Computed values

In the lab, In0.5Ga0.5N (alloy, wurtzite, P63mc) shows a band gap of 1.75 eV (film, 295 K, optical absorption).
Task: estimate the GLLB-SC result for GaInN$_{2}$ (P$\bar{4}$m2) (-1% uniaxial deformation along [100]).
Answer: calculated band gap 0.82 eV

Task: estimate the MS2 result for Cd2SeTe (R3m).
Answer: calculated band gap 0.52 eV

Task: estimate the HSE06 result for Sn$_{3}$Si$_{5}$ (Pm).
Answer: calculated band gap 0.64 eV

Q: What does PBE give for AlScLa$_{2}$O$_{6}$ (P4/mmm) (external pressure of 5 GPa)?
A: The calculated band gap is 2.96 eV.

In experiments on NbC (Fm-3m) at ambient pressure, the band gap is 0 eV (a metal, no gap).
Q: What does PBE give for rocksalt niobium(IV) carbide (external pressure of 10 GPa)?
A: The calculated band gap is 0.00 eV.

Task: estimate the PBE0 result for cubic lead zirconium oxide (Pm$\bar{3}$m).
Answer: calculated band gap 4.16 eV

Experimentally, HfO2 (P21/c) has a band gap of 5.7 eV (monoclinic).
Task: estimate the GW (G0W0@PBE) result for monoclinic HfO2 (P21/c).
Answer: calculated band gap 5.65 eV

In experiments on Bi2O3 (phase not stated), the band gap is 2.8 eV (n-type electrode).
Q: What does PBE+D3 give for ε-bismuth trioxide (ε$_{biax}$ = -1% in the (100) plane)?
A: The calculated band gap is 2.24 eV.

Task: estimate the GW (G0W0@PBE) result for In2GaAlO6 (P-6m2) (+1% biaxial strain in the (0001) plane, other dimensions held).
Answer: calculated band gap 3.22 eV

In experiments on FePt (P4/mmm), the band gap is 0 eV (metallic, no gap).
Task: estimate the PBE result for FePt (I4$_{1}$/amd).
Answer: calculated band gap 0.00 eV

Q: What does SCAN give for PbZnSTe (P4/mmm)?
A: The calculated band gap is 0.00 eV.

Measurements on TiSi (Pnma) find a band gap of 0 eV (metallic, no gap).
Task: estimate the PBEsol result for TiSi (titanium monosilicide) (Cmmm).
Answer: calculated band gap 0.00 eV

Experiment gives Mo2S3Se (alloy, P63/mmc) an optical gap of 1.79 eV (1 layer, photoluminescence).
Task: estimate the GFN1-xTB (tight binding) result for Mo$_{2}$S$_{3}$Se (P3m1) (+1.2% uniaxial deformation along [1$\bar{1}$00]) (remark: doubtful: it relaxed to a cell whose proportions differ from the given one's by over 8%).
Answer: calculated band gap 0.69 eV

Task: estimate the PBEsol result for PdFeGeSi (P2$_{1}$).
Answer: calculated band gap 0.00 eV

Experiment gives PbF2 (Fm-3m) a band gap of 5.0 eV (CaF2 type, approximate).
Q: What does PBE give for cubic lead difluoride?
A: The calculated band gap is 4.42 eV.

Q: What does HSE06 give for a freestanding sheet of BiSbSe$_{2}$Te (uniaxial strain of +1% parallel to the shortest primitive vector)?
A: The calculated band gap is 1.28 eV.

Task: estimate the HSE06@PBE result for HgPbS$_{2}$ (R3m).
Answer: calculated band gap 1.47 eV

Task: estimate the HSE06 result for a freestanding sheet of TiHfAs$_{2}$Br$_{2}$ (in-plane ε$_{xx}$ = ε$_{yy}$ = +1%).
Answer: calculated band gap 2.13 eV

Task: estimate the PBEsol result for Ti$_{4}$CN$_{3}$ (C2/m) (ε$_{biax}$ = +1% in the (010) plane).
Answer: calculated band gap 0.00 eV

Q: What does PBEsol give for a freestanding sheet of GaKSSe?
A: The calculated band gap is 0.00 eV.

Q: What does LDA give for monoclinic BaCaTi2O6 (Pm)?
A: The calculated band gap is 2.00 eV.

Measurements on SiC (P63mc) find a band gap of 3.3 eV (2H, 298 K, indirect, approximate).
Task: estimate the LDA result for wurtzite carborundum (starting prototype: wurtzite).
Answer: calculated band gap 2.14 eV

Task: estimate the PBE+D3(BJ) result for AlB$_{5}$P$_{6}$ (Amm2).
Answer: calculated band gap 0.46 eV

Task: estimate the MS2 result for TaVCo6 (P-6m2).
Answer: calculated band gap 0.00 eV

Experiment gives Al0.5Ga1.5O3 (alloy, monoclinic beta, C2/m) a band gap of 5.15 eV (film, XPS energy loss onset).
Q: What does SCAN give for AlGa$_{3}$O$_{6}$ (Cm)?
A: The calculated band gap is 2.97 eV.

Task: estimate the HSEsol result for a freestanding sheet of GeBi$_{2}$Se$_{2}$Te$_{2}$.
Answer: calculated band gap 0.63 eV

Task: estimate the PBE result for NaLiSbNbS$_{6}$ (R3) (+1.5% uniaxial deformation along [0001]).
Answer: calculated band gap 0.57 eV

Measurements on unstrained Ga0.5In0.5Sb (alloy, F-43m) find a band gap of 0.34 eV.
Q: What does WC give for CuPt-ordered InGaSb2 (R3m) (+2.4% biaxial strain in the (0001) plane)?
A: The calculated band gap is 0.00 eV.

Task: estimate the HSE06@PBE result for Na$_{3}$F$_{2}$Cl (Immm) (Immm site ordering).
Answer: calculated band gap 6.16 eV

Task: estimate the PBEsol result for AlGa$_{5}$Sb$_{6}$ (P3m1) (ε$_{biax}$ = +1.5% in the (11$\bar{2}$0) plane).
Answer: calculated band gap 0.00 eV

Task: estimate the PBEsol result for ScVZn2 (P4/mmm) (+2.4% shear strain between [100] and [001]).
Answer: calculated band gap 0.00 eV

Q: What does PBE0@PBE give for Al$_{3}$GaZn$_{2}$O$_{8}$ (R$\bar{3}$m)?
A: The calculated band gap is 6.24 eV.